Computed values

KPb₂Cl₅ in P2₁/c, no. 14 by HSE06+D3 (remark: it relaxed far from the starting structure) -> calculated Eg (direct) 4.74 eV [observed: band gap 4.79 eV (monoclinic)]
cubic BAs by optB88-vdW -> modulus of elasticity in shear (isotropic) 125 GPa, isotropic modulus of elasticity E 284 GPa, isotropic Poisson's ratio 0.136, C11 265 GPa, C12 62.6 GPa, C13 62.6 GPa [observed: shear modulus 128 GPa (zincblende, single crystal, averaged), Young's modulus 388 GPa (cubic, single crystal), Poisson's ratio 0.22 (cubic), C11 285 GPa (cubic, single crystal, 298 K), C12 79.5 GPa (zinc blende, single crystal, from C11 and literature bulk modulus)]
BaMn₂P₂ in I4/mmm, no. 139 by DFT-PBEsol -> unit cell dimension a 3.750 Å, c 12.614 Å [observed: a = 4.038, c = 13.065 Å (ThCr2Si2-type tetragonal, 300 K, powder XRD)]
WOF₄ in P1̄, no. 2 by DFT-PBE (remark: it relaxed far from the starting structure) -> ΔHf -2.61 eV/atom [observed: WOF4 (C2/m): formation enthalpy -1394.4 kJ/mol, or -2.4087 eV/atom (298.15 K)]